HfTiO4 [I41md], +1.5% biaxial strain in the (001) plane | GW (G0W0 from PBE) | theoretical VBM–CBM gap 3.9 eV; vs measured: HfTiO4 (orthorhombic, Pbcn): optical gap 3.42 eV (nanostructure, nanocrystalline sputtered film, allowed indirect transition, optical transmission)
HfZr3O8 [Amm2], +1.5% biaxial strain in the (001) plane | HSE06@PBE | theoretical VBM–CBM gap 5.9 eV
Mo1 N3 Nb2 [P6̄m2, No. 187] | rSCAN | theoretical VBM–CBM gap 0.0 eV
Mn2PCl [Cm], +1.2% biaxial strain in the (001) plane | hybrid DFT (HSE06) | theoretical VBM–CBM gap 0.0 eV
LiCSe2 [P21/c] | DFT (PBEsol) | theoretical VBM–CBM gap 0.5 eV
Ca1 Cu1 O1 S1 [Pmmm, No. 47], at 4.5 GPa | DFT (PBE) | theoretical VBM–CBM gap 0.0 eV
Cs2 F4 Hg1 [I4/mmm, No. 139] | PBE0@PBE | theoretical VBM–CBM gap 4.6 eV
ordered NbSeS₀.₅Te₀.₅, atomically thin sheet, lattice fixed to that of Mo₂Se₂STe | hybrid DFT (HSE06) | theoretical VBM–CBM gap 0.0 eV
Au2Ag3In5Sn2 [Cm], -1% biaxial strain in the (001) plane | vdW-DF-C09 | theoretical VBM–CBM gap 0.0 eV
O6 Pb2 Sn1 Zr1 [Amm2, No. 38], at 9 GPa | GLLB-SC | theoretical VBM–CBM gap 4.7 eV
ordered Ga₀.₅Al₀.₅N [P3m1, No. 156] | hybrid DFT (HSE06) | theoretical VBM–CBM gap 3.7 eV
Mg1 O6 Sn1 Zn4 [P3m1, No. 156] | DFT (PBE) | theoretical VBM–CBM gap 0.2 eV
CsLaBi2O7 [P4/mmm] | DFT (PBEsol) | theoretical VBM–CBM gap 0.0 eV
C1 Cu3 S1 [Amm2, No. 38] | DFT (PBEsol) | theoretical VBM–CBM gap 0.0 eV
Sn4SSe3 [Pmm2] | PW91 | theoretical VBM–CBM gap 0.3 eV; vs measured: Sn4SSe3 (alloy, Pnma): band gap 0.99 eV (77 K)
GeSi2O6 [C222], on the lattice of TiSi2O6 | DFT (PBEsol) | theoretical VBM–CBM gap 4.0 eV
ordered Sn₀.₂₅Ge₀.₇₅Se [Pm, No. 6], -3% equibiaxial strain in (001) | PBE0 (remark: doubtful: the step to a band edge, which was taken from another method's bands, may not hold here) | theoretical VBM–CBM gap 1.1 eV
Ba1 Pt5 [P6/mmm, No. 191], -1.5% equibiaxial strain in (0001) | SCAN | theoretical VBM–CBM gap 0.0 eV
Ba1 Ge1 Mn1 [P4/nmm, No. 129], -1.6% equibiaxial strain in (001) | vdW-DF-cx | theoretical VBM–CBM gap 0.0 eV
rutile (titanium(IV) oxide), -0.75% equibiaxial strain in (001) | B3LYP | theoretical VBM–CBM gap 3.6 eV; vs measured: unstrained TiO2 (rutile, P42/mnm): band gap 3.0 eV
Pb4SSeTe2 [C2/m] | DFT (PBE) | theoretical VBM–CBM gap 0.6 eV
Nb1 S2 Se2 W1, atomically thin sheet, strained -0.75% along both in-plane axes | r2SCAN+SOC | theoretical VBM–CBM gap 0.0 eV
lanthanum yttriate [Cm, No. 8], (001) plane strained biaxially by +2%, remaining dimensions unchanged | DFT (LDA) | theoretical VBM–CBM gap 3.3 eV
hexagonal caesium magnesium chloride, (0001) plane strained biaxially by +1%, remaining dimensions unchanged | PBE0@PBE | theoretical VBM–CBM gap 7.1 eV; vs measured: unstrained CsMgCl3 (P63/mmc): band gap 8.5 eV